Computed values

formula, space group, case, method, remark, result, measured
Mg6Te5Se, C2/m, uniaxial [010] strain of -3.6%, LAK, -, electron band mass 0.24 m₀, -
GeSiC2, Pmm2, -, DFT (LDA), -, density of states within about 0.2 eV of the Fermi energy 0.269 states/eV per atom; Fermi velocity averaged over the Fermi surface 7.548 10⁵ m/s, -
C20H19NO4, P-1, "(010) in-plane biaxial strain of -3.6%, no out-of-plane cell relaxation", rVV10, doubtful, electron band mass 5.44 m₀, -
HfGe2Si3N8, Cc, -, DFT-PBEsol, -, static k value 9.8, -
ScZr5, Cm, at 0.5 GPa, DFT-PBEsol, -, V/N 22.4 Å³/atom, -
Be2Sn2P3Bi, C2, -, DFT-PBEsol, -, B0 68 GPa, -
ordered Cd0.5Zn0.5S0.5Se0.5, P6_3mc, -, SCAN, -, calculated energy band gap 1.60 eV, "Cd0.5Zn0.5S0.5Se0.5 (wurtzite, P63mc): band gap = 2.45 eV (film, 300 K, optical transmission)"
AlRh4Nb, F-43m, at the lattice parameters of NbCo4Al, DFT-r2SCAN, -, density of states within about 0.2 eV of the Fermi energy 0.658 states/eV per atom; G_VRH 182.0 GPa; E_Hill 498.5 GPa; elastic modulus C11 834.6 GPa; elastic modulus C12 536.4 GPa; elastic modulus C44 208.0 GPa, -
Cu2InGaS4, I-42m, -, DFT-HSE06, -, electron band mass 0.17 m₀, -
Au2Pd6W, C2/m, -, MACE-MPA-0 (machine-learned potential), without LO-TO splitting, maximum zone-center phonon frequency (no LO-TO splitting) 180 cm^-1, -
Sc4TaCd5, P4/mmm, -, MACE-MPA-0 (machine-learned potential), -, minimum optical phonon frequency ω_min at the Γ point (imaginary modes negative) 49.93 cm^-1, -
SnCo2Mg, P4/mmm, -, DFT (LDA), -, density of states within about 0.2 eV of the Fermi energy 0.523 states/eV per atom; Fermi velocity averaged over the Fermi surface 2.369 10⁵ m/s; G_VRH 80.43 GPa; E_Hill 205.3 GPa; elastic modulus C11 270.7 GPa; elastic modulus C12 65.65 GPa, -